Simulation summary

LDA run on ordered VCoSi0.5Ge0.5 in P-4m2 finished: cell volume per atom = 12.9 Å^3/atom
SevenNet-0 (machine-learned potential) run on VTi3C2N2 in P4/mmm finished: cell volume per atom = 9.6 Å^3/atom
Stillinger-Weber (force field) run on ordered Cd0.5Zn0.5S in R3m, -1.6% uniaxial strain along [0001] finished: cell volume per atom = 22.0 Å^3/atom
PET-OMat-S (machine-learned potential) run on AgCu2GaS4 in I-42m finished: cell volume per atom = 19.7 Å^3/atom
Hartree-Fock run on RbPS2 in Cc finished: cell volume per atom = 35.6 Å^3/atom
rSCAN run on ordered Ge1.5Si1.5C in Pmm2 finished: cell volume per atom = 15.9 Å^3/atom
HSE06 run on SrMgPd2 in R-3m finished: cell volume per atom = 23.4 Å^3/atom
r2SCAN run on VPbO2 in R-3m finished: cell volume per atom = 14.5 Å^3/atom
HISS run on CaMgAgLa in Imm2 finished: cell volume per atom = 29.4 Å^3/atom
HSE06 run on ordered BaRhSi1.5Ge1.5 in C2, -0.75% uniaxial strain along [001] finished: cell volume per atom = 20.0 Å^3/atom
r2SCAN run on LaYSe3 in Pnma finished: cell volume per atom = 28.6 Å^3/atom
r2SCAN run on aluminum tetraoxycarbide in Cmc21, +1.5% uniaxial strain along [001] finished: cell volume per atom = 12.5 Å^3/atom; vs measured: unstrained Al4CO4 (Cmc21): volume = 12.46 Å³/atom (diffraction)
r2SCAN run on AuAg2Zn in I4/mmm finished: cell volume per atom = 16.5 Å^3/atom
HSE06 run on Cd2HgMgS4 in Pmm2 finished: cell volume per atom = 24.9 Å^3/atom
PBEsol run on ScTaMo4 in F-43m finished: cell volume per atom = 17.1 Å^3/atom
r2SCAN run on silicon disulfide in Pna21 finished: cell volume per atom = 22.2 Å^3/atom; vs measured: SiS2 (I-42d): volume = 21.34 Å³/atom (diffraction)
PBEsol run on Hf2CoPdGe2 in P3m1 finished: cell volume per atom = 16.1 Å^3/atom
r2SCAN+D3(BJ)-ATM run on Sr2BiBr in R-3m finished: cell volume per atom = 37.2 Å^3/atom
rMS-RPBEl run on Pt2AlGe in Pmc21 finished: cell volume per atom = 15.9 Å^3/atom
HSE06+D3(BJ) run on In6Te3SeS2 in P1 finished: cell volume per atom = 26.9 Å^3/atom
PBEsol run on Y4RuAg3 in P4/mmm finished: cell volume per atom = 21.9 Å^3/atom
r2SCAN run on Na2HgSiS2Se2 in Fmm2 finished: cell volume per atom = 26.3 Å^3/atom
r2SCAN run on LaTi2InC in P4/mmm finished: cell volume per atom = 20.1 Å^3/atom
MACE-MPA-0 (machine-learned potential) run on BaSbBi in Cmmm, at 4.5 GPa finished: cell volume per atom = 33.2 Å^3/atom
HSE06 run on ordered SrMg0.5Cd0.5Al4 in Immm finished: cell volume per atom = 22.5 Å^3/atom
HSEsol run on Nb5Ag in Cmmm, -3% uniaxial strain along [100] finished: cell volume per atom = 17.1 Å^3/atom
HSE06 run on NaAlSnPbO6 in R3 finished: cell volume per atom = 11.6 Å^3/atom
LDA run on TiSeHI in Cm finished: cell volume per atom = 17.6 Å^3/atom
HSE06 run on SrCaY2Au4Zn4 in C2/m, -1.2% biaxial strain in the (001) plane finished: cell volume per atom = 22.4 Å^3/atom
MACE-MPA-0 (machine-learned potential) run on Ti3Au2Pb in P4/mmm finished: cell volume per atom = 18.6 Å^3/atom
HSE06 run on TaAgPd in Ama2 finished: cell volume per atom = 16.3 Å^3/atom
r2SCAN run on Pt4Au in I4/m finished: cell volume per atom = 15.7 Å^3/atom